Computed values

* Hg3P2 (Pn-3m): r²SCAN volume 25 Å3/atom
* Sr2HfRuO6 (P4/mmm), -0.8% isotropic strain within the (100) plane: SevenNet-0 (machine-learned potential) volume 13 Å3/atom
* Ge7C (P3m1): PBEsol volume 20 Å3/atom
* Hf3ZrO8 (Pmm2), -2.4% isotropic strain within the (100) plane: MACE-MPA-0 (machine-learned potential) volume 11 Å3/atom
* LiCdAuSn (F-43m): r²SCAN volume 19 Å3/atom
* KY2AgO4 (C2/m), -1.6% biaxial strain in the (010) plane: PBEsol volume 15 Å3/atom
* Ca2Ta2O7 (Fd-3m), -0.75% biaxial strain in the (111) plane: CHGNet 0.3.0 (machine-learned potential) volume 13 Å3/atom; vs lab value: unstrained Ca2Ta2O7 (Fd-3m): volume 12.67 Å³/atom (diffraction)
* Cs4CdNi3F12 (R-3m): PET-OMat-S (machine-learned potential) volume 17 Å3/atom; vs lab value: volume 16.70 Å³/atom (diffraction)
* CdTe, -0.5% [111] uniaxial strain: bond-order (force field) volume 34 Å3/atom; vs lab value: unstrained CdTe (F-43m): volume 34.01 Å³/atom (diffraction)
* CdHgO2 (P4/mmm), +0.8% isotropic strain within the (001) plane: MACE-MPA-0 (machine-learned potential) volume 14 Å3/atom; vs lab value: unstrained CdHgO2 (C2/m): volume 15.04 Å³/atom (diffraction)
* MgZnO2 (R-3m): PBE volume 10 Å3/atom
* In5P2As2Sb (I-4m2): GFN1-xTB (tight binding) volume 29 Å3/atom
* WAg (Pm-3m), at a pressure of 4 GPa: EAM (force field) volume 16 Å3/atom
* Ag3Pt (Pm-3m): EAM (force field) volume 16 Å3/atom
* CuAl2 (I4/mmm): PET-OMat-S (machine-learned potential) volume 15 Å3/atom; vs lab value: CuAl2 (I4/mcm): volume 14.96 Å³/atom (diffraction)
* LuAgPF (R3m), at a pressure of 2 GPa: PBE+D3(BJ) volume 16 Å3/atom
* TiMo (Cmmm), +1% [010] uniaxial strain: EAM (force field) (remark: doubtful: it relaxed to a cell whose proportions differ from the given one's by over 8%) volume 17 Å3/atom
* A15 Cr3Ge: MACE-MPA-0 (machine-learned potential) volume 12 Å3/atom
* MgAl (P-6m2): MACE-MPA-0 (machine-learned potential) volume 20 Å3/atom
* Co3Ni2Si10 (C2/m): r²SCAN volume 13 Å3/atom
* CuInI4 (P2/m): PBE+D3(BJ) volume 32 Å3/atom
* InBeN (Cmce): PET-MAD-S 1.6 (machine-learned potential) volume 14 Å3/atom
* TiRhCoAl (Pmmm): PBEsol volume 13 Å3/atom
* Cs2Te3 (Cmc21): PET-OMat-S (machine-learned potential) volume 48 Å3/atom
* MgZn2S2Se (P3m1): PBE volume 22 Å3/atom
* Ta2NbN3 (P3): r²SCAN volume 11 Å3/atom
* B20 NiSi: PBE volume 12 Å3/atom; vs lab value: NiSi (Pnma): volume 12.10 Å³/atom (diffraction)
* Ga3Al5As8 (P3m1), -2.4% isotropic strain within the (11-20) plane: GFN1-xTB (tight binding) volume 22 Å3/atom
* YScGaN3 (P3m1), -2.4% biaxial strain in the (0001) plane: PBEsol volume 11 Å3/atom
* SrSc2TiO6 (R32): r²SCAN volume 13 Å3/atom
* TaNbN2 (Pmmn): MACE-MPA-0 (machine-learned potential) volume 11 Å3/atom
* beta′-CuZn, at a pressure of 5 GPa: PBE volume 12 Å3/atom; vs lab value: CuZn (Pm-3m) at ambient pressure: volume 12.77 Å³/atom (diffraction)